First-principles data

Task: estimate the r2SCAN0 result for BaZn7Pd8F48 (P-1).
Answer: magnetic moment 0.00 μB per atom

Task: estimate the r2SCAN result for ThMg$_{35}$B$_{72}$ (Cm).
Answer: mean atomic volume 9.8 A^3/atom

Q: What does r2SCAN give for CeGdN2 (R-3m) (remark: the magnetic order is undecided)?
A: The magnetic moment is 1.59 μB per atom.

Task: estimate the r2SCAN result for PdPtIn2 (P-3m1).
Answer: ΔE$_f$ -0.50 eV atom⁻¹

Q: What does r2SCAN give for Ti(CN$_2$)$_2$ (Pn$\bar{3}$m)?
A: The ΔE$_f$ is -0.35 eV atom⁻¹.

Task: estimate the PBEsol result for the (100) surface of RaPdSi (P213).
Answer: workfunction 2.94 eV

Task: estimate the r2SCAN+rVV10 result for CoTe$_3$ (P$\bar{3}$1m).
Answer: ΔE$_f$ -0.09 eV atom⁻¹

Task: estimate the r2SCAN result for the Hf$_2$GaAl (311) surface (P4/mmm).
Answer: workfunction 3.77 eV

Q: What does HSE06 give for LiNbSeS (P6$_3$mc)?
A: The calculated band gap is 1.14 eV.

Q: What does r2SCAN give for the Ta$_4$PtZn$_2$ (131) surface (Cmmm)?
A: The workfunction is 4.38 eV.

Task: estimate the r2SCAN+rVV10 result for the (40-1) surface of As2Se3 (C2/m).
Answer: γ$_{surf}$ 0.28 J/m²

Task: estimate the r2SCAN result for KBaAgSnTe4 (I222).
Answer: mean atomic volume 34.1 A^3/atom

Q: What does r2SCAN give for the pyrochlore Y$_2$Pt$_2$O$_7$ (211) surface (remark: may be polar)?
A: The γ$_{surf}$ is 2.17 J/m².

Q: What does r2SCAN give for L12 PtAu3 (Pm-3m)?
A: The magnetic moment is 0.00 μB per atom.

Task: estimate the r2SCAN+rVV10 result for Ba$_2$PCl (R$\bar{3}$m).
Answer: mass per unit volume 4.07 g/cm^3, energy relative to competing phases -36 meV atom⁻¹ and crystal binding energy relative to isolated atoms 4.32 eV atom⁻¹
Experiment gives Ba2PCl (R-3m) a density of 4.01 g/cm³ (anti-α-NaFeO2 type).

Q: What does r2SCAN give for ZrRuAs (P$\bar{6}$2m)?
A: The calculated band gap is 0.00 eV.
In the lab, ZrRuAs (P-62m) shows a band gap of 0 eV (Fe2P type, a metal, no gap).

Task: estimate the r2SCAN result for the TlScO$_3$ (10$\bar{1}$4) surface (R$\bar{3}$).
Answer: γ$_{surf}$ 1.11 J/m²

Q: What does r2SCAN+rVV10 give for Mg2TiO2N (I4/mmm)?
A: The largest atomic magnetic moment is 0.32 μ_B, the magnetisation μ$_{0M}$ is 0.00 T, the spin polarization ratio at the Fermi energy (absolute value) is 0.00 % and the FM stabilisation energy against the most favourable competing order is -14 meV per magnetic atom.

Task: estimate the r2SCAN result for AlSiO$_3$ (P$\bar{3}$1m).
Answer: ΔE$_f$ -2.94 eV atom⁻¹

Q: What does r2SCAN+rVV10 give for As2Te3 (P21/c)?
A: The sliding barrier ΔE$_{slide}$ is 4.97 meV Å⁻².

Task: estimate the r2SCAN result for Sc$_2$ZrN (Immm).
Answer: mean atomic volume 18.4 A^3/atom

Task: estimate the HSE06 result for Ba$_2$ZnTeF$_4$ (Amm2).
Answer: calculated band gap 3.33 eV

Q: What does r2SCAN give for NaTcO3 (Pnma)?
A: The magnetic moment is 0.00 μB per atom.

Q: What does r2SCAN give for the MnFe$_3$N$_4$ (001) surface (Pmc2$_1$)?
A: The γ$_{surf}$ is 1.39 J/m².

Task: estimate the r2SCAN result for the V$_3$Tc$_2$ (105) surface (I4/mmm).
Answer: workfunction 4.69 eV

Q: What does HSE06 give for SnWO4 (P213)?
A: The calculated min. direct gap is 4.74 eV and the calculated band gap in the presence of spin-orbit coupling is 4.55 eV.
In the lab, it shows a band gap of 2.6 eV (β, cubic) and an optical gap of 2.91 eV (β, powder, microcubes).

Q: What does a hybrid's calculation of manganese's light (HSE06 ΔSCF on r2SCAN+U's structure, scaled to measurement) give for Mg$_2$CdS$_3$ (P3m1)?
A: The Mn²⁺ emission energy is 1.89 eV.

Task: estimate the LDA result for IrPd11Au4Sn10Sb6 (P-3m1).
Answer: magnetic moment 0.00 μB per atom

Task: estimate the HSE06 result for Ba$_3$Ga$_2$N$_4$ (Pnna).
Answer: calculated band gap 2.63 eV

Task: estimate the HSE06 result for ZnBeO2 (Pna21).
Answer: mean atomic volume 9.0 A^3/atom

Task: estimate the r2SCAN+rVV10 result for Rb$_4$BeNb$_2$Te$_8$ (P$\bar{1}$).
Answer: bulk modulus 14 GPa

Task: estimate the r2SCAN result for ZrRu$_4$Ga$_3$ (R$\bar{3}$m).
Answer: ΔE$_f$ -0.49 eV atom⁻¹